CO2 phase III, at 2 gigapascals / HSE06+D3 / average volume per atom: 13 Å3/atom; vs observed: CO2 (Pa-3) at ambient pressure: volume = 14.82 Å³/atom (150 K, diffraction)
ordered ZnGa0.5Al0.5 [Pmma] / MACE-MPA-0 (machine-learned potential) / average volume per atom: 16 Å3/atom
CuHg2AlSe4 [Cm] / PBEsol / average volume per atom: 25 Å3/atom
ordered Mo0.5W0.5Si2 [P4/nmm], +1% biaxial strain parallel to (001) / PBEsol / average volume per atom: 14 Å3/atom
AuCuK2C4 [P4/mmm] / r²SCAN / average volume per atom: 23 Å3/atom
V3TiC3 [R3m], +3% biaxial strain parallel to (0001) / GFN1-xTB (tight binding) / average volume per atom: 10 Å3/atom
scheelite-type WBaO4, uniaxial [001] strain of -1.2% / PET-OMAD-S (machine-learned potential) / average volume per atom: 16 Å3/atom
NiFe3 [Immm], at 4 gigapascals / PBEsol / average volume per atom: 11 Å3/atom
InNaSb [P1] / PBEsol / average volume per atom: 30 Å3/atom
Al8Cu3Ti [C222], at 6 gigapascals / EAM (force field) (remark: doubtful: it relaxed to a cell whose proportions differ from the given one's by over 8%) / average volume per atom: 16 Å3/atom
Ga4NP2As [P3m1], at 7.5 gigapascals / PET-MAD-S 1.6 (machine-learned potential) / average volume per atom: 17 Å3/atom
IrCo5Ti6 [Immm], uniaxial [010] strain of -2% / PBEsol / average volume per atom: 13 Å3/atom